Pb5Sn2Se2Te5 in No. 8, gallium on the lead site (site 5 of 5), 1 of 15 replaced by HSE06 hybrid DFT → calculated largest Eg near the Fermi energy 0.452 eV, calculated HOMO-LUMO energy gap ΔEHL 0.000 eV
In5Ga2P4As3 in No. 8 by HSE06 hybrid DFT → calculated largest Eg near the Fermi energy 0.622 eV, calculated HOMO-LUMO energy gap ΔEHL 0.622 eV
Sr2Nb2O7 in C2/m, neutral O vacancy (2-fold site), 33-atom cell by HSE06 hybrid DFT → calculated largest Eg near the Fermi energy 3.559 eV, calculated HOMO-LUMO energy gap ΔEHL 3.559 eV; vs measured: undoped Sr2Nb2O7 (phase not stated): band gap = 3.9 eV (indirect, with tail to 3.4 eV, photoelectrolysis quantum efficiency)
MgCd4S5 in No. 8, phosphorus on the sulfur site (site 2 of 5), 1 of 15 replaced by GAM → calculated largest Eg near the Fermi energy 0.908 eV, calculated HOMO-LUMO energy gap ΔEHL 0.384 eV
AgTeO3 in No. 11, bismuth on the tellurium site (6-fold site), 1 of 8 replaced by HSE06 hybrid DFT → calculated largest Eg near the Fermi energy 1.130 eV, calculated HOMO-LUMO energy gap ΔEHL 0.680 eV, total spin moment ms of the cell 1 μB, maximum spin magnetic moment on a single atom 0.431 μB
K2ZnF4 in I4/mmm, S substituting for F (6-fold site), 1 in 20 by r2SCANh → calculated largest Eg near the Fermi energy 3.487 eV, calculated HOMO-LUMO energy gap ΔEHL 1.781 eV, total spin moment ms of the cell 1 μB, maximum spin magnetic moment on a single atom 0.613 μB
Mg3V2O8 (magnesium orthovanadate) in No. 64, iron on the magnesium site (site 2 of 2), 1 of 6 replaced by DD-RSH-CAM (remark: doubtful) → calculated largest Eg near the Fermi energy 4.123 eV; vs measured: undoped Mg3V2O8 (Cmce): optical gap = 3.85 eV (fundamental absorption boundary, optical absorption)
RaPdO2 in No. 63, phosphorus on the oxygen site, 1 of 16 replaced by DD-r2SCANH → calculated largest Eg near the Fermi energy 1.849 eV, calculated HOMO-LUMO energy gap ΔEHL 1.849 eV, total spin moment ms of the cell 1 μB, maximum spin magnetic moment on a single atom 0.411 μB
GaB2P3 in No. 8, arsenic on the phosphorus site (site 2 of 6), 1 of 12 replaced by DFT-LDA → calculated largest Eg near the Fermi energy 0.305 eV, calculated HOMO-LUMO energy gap ΔEHL 0.305 eV
MgH4O2At2 in No. 12, nitrogen on the oxygen site, 1 of 8 replaced by HSE12 (remark: doubtful) → calculated largest Eg near the Fermi energy 2.169 eV
8H-SiC in P63mc by DD-PBE0 → calculated largest Eg near the Fermi energy 2.679 eV, calculated HOMO-LUMO energy gap ΔEHL 2.679 eV; vs measured: band gap = 2.86 eV (8H, indirect, exciton gap)
Cd5Hg3Te8 in Cm by HSE06 hybrid DFT → calculated largest Eg near the Fermi energy 0.635 eV, calculated HOMO-LUMO energy gap ΔEHL 0.635 eV
ScBi3O6 in No. 14, neutral vacancy on the oxygen sublattice (site 1 of 3), periodic cell with 40 atoms by r2SCAN meta-GGA → calculated largest Eg near the Fermi energy 1.773 eV, calculated HOMO-LUMO energy gap ΔEHL 1.773 eV
OsGa2 in No. 70, aluminum on the gallium site, 1 of 24 replaced by HISS+SOC → calculated largest Eg near the Fermi energy 1.431 eV, calculated HOMO-LUMO energy gap ΔEHL 1.431 eV
KNa2ScBr6 in No. 146, zirconium on the scandium site, 1 of 4 replaced by DFT (PBEsol) → calculated largest Eg near the Fermi energy 3.291 eV, calculated HOMO-LUMO energy gap ΔEHL 0.080 eV
chalcopyrite CuBSe2 in I-42d, Zn substituting for B, 1 in 8 by HSE06 hybrid DFT → calculated largest Eg near the Fermi energy 2.486 eV, calculated HOMO-LUMO energy gap ΔEHL 0.000 eV
Ba5Au2O8 in No. 139, neutral vacancy on the oxygen sublattice, periodic cell with 30 atoms by DD-r2SCANH → calculated largest Eg near the Fermi energy 3.019 eV, calculated HOMO-LUMO energy gap ΔEHL 3.019 eV
CdHgZn6Te8 in No. 8, neutral vacancy on the zinc sublattice (site 6 of 6), periodic cell with 32 atoms by HSE06 hybrid DFT → calculated largest Eg near the Fermi energy 1.525 eV, calculated HOMO-LUMO energy gap ΔEHL 0.000 eV
rhombohedral LaAlO3 in R-3c by RS-DDH → calculated largest Eg near the Fermi energy 5.882 eV, calculated HOMO-LUMO energy gap ΔEHL 5.882 eV; vs measured: band gap = 5.6 eV (perovskite)
Si5Ge3Sn2 in Imm2, neutral Ge-on-Sn antisite (next to 2 Ge and 2 Si), 30-atom cell by HSE06 hybrid DFT → calculated largest Eg near the Fermi energy 0.695 eV, calculated HOMO-LUMO energy gap ΔEHL 0.695 eV
BaSn2O3 in No. 5, neutral vacancy on the barium sublattice (4-fold site), periodic cell with 36 atoms by DFT (PBEsol) → calculated largest Eg near the Fermi energy 1.406 eV, calculated HOMO-LUMO energy gap ΔEHL 0.000 eV
α-arsenic(III) telluride in No. 12, aluminum on the arsenic site (3-fold site), 1 of 12 replaced by GW (G0W0@HSE06) (remark: doubtful: the step to a band edge, which was taken from another method's bands, may not hold here) → calculated largest Eg near the Fermi energy 0.899 eV, calculated HOMO-LUMO energy gap ΔEHL 0.899 eV; vs measured: undoped As2Te3 (C2/m): band gap = 1.0 eV (298 K)
Pb8S3SeTe4 in No. 166, neutral selenium antisite on the lead site (next to 3 S and 3 Te), periodic cell with 32 atoms by HSE06 hybrid DFT → calculated largest Eg near the Fermi energy 0.884 eV, calculated HOMO-LUMO energy gap ΔEHL 0.884 eV
La4MnOS6 in No. 186 by HSE12s (remark: not the ground state) → calculated largest Eg near the Fermi energy 3.385 eV, calculated HOMO-LUMO energy gap ΔEHL 3.385 eV, maximum spin magnetic moment on a single atom 4.595 μB
CaCr2Se4 in No. 10, neutral hydrogen interstitial defect, periodic cell with 28 atoms by B3PW91 → calculated largest Eg near the Fermi energy 0.784 eV, total spin moment ms of the cell 25 μB, maximum spin magnetic moment on a single atom 3.413 μB
Rb2NaMnH6 in No. 164 by HISS (remark: doubtful) → calculated largest Eg near the Fermi energy 3.554 eV
ScBi2InO6 in R3 by DSH → calculated largest Eg near the Fermi energy 4.782 eV, calculated HOMO-LUMO energy gap ΔEHL 4.782 eV
AgTaF6 in P42/mcm by HSE06 hybrid DFT → calculated largest Eg near the Fermi energy 5.359 eV, calculated HOMO-LUMO energy gap ΔEHL 5.359 eV
orthorhombic MgSiN2 in Pna21, Nb substituting for Si, 1 in 8 by HSE06 hybrid DFT → calculated largest Eg near the Fermi energy 3.000 eV, calculated HOMO-LUMO energy gap ΔEHL 1.831 eV, total spin moment ms of the cell 1 μB; vs measured: undoped MgSiN2 (wurtzite-type superstructure, orthorhombic, Pna21): band gap = 5.6 eV (powder, X-ray absorption and emission spectroscopy)
Cu2ZrSSeTe in No. 2, neutral selenium antisite on the copper site (next to 1 Cu, 2 S, 2 Se and 2 Zr), periodic cell with 24 atoms by HSE06 hybrid DFT → calculated largest Eg near the Fermi energy 0.911 eV, calculated HOMO-LUMO energy gap ΔEHL 0.000 eV
Sr2Bi2O5 in No. 11, zirconium on the bismuth site (site 1 of 2), 1 of 8 replaced by r2SCAN+D3(BJ) → calculated largest Eg near the Fermi energy 2.607 eV, calculated HOMO-LUMO energy gap ΔEHL 0.000 eV
In2Al5AsSb6 in Imm2, neutral O interstitial, 28-atom cell by HSE06 hybrid DFT → calculated largest Eg near the Fermi energy 1.309 eV, calculated HOMO-LUMO energy gap ΔEHL 1.309 eV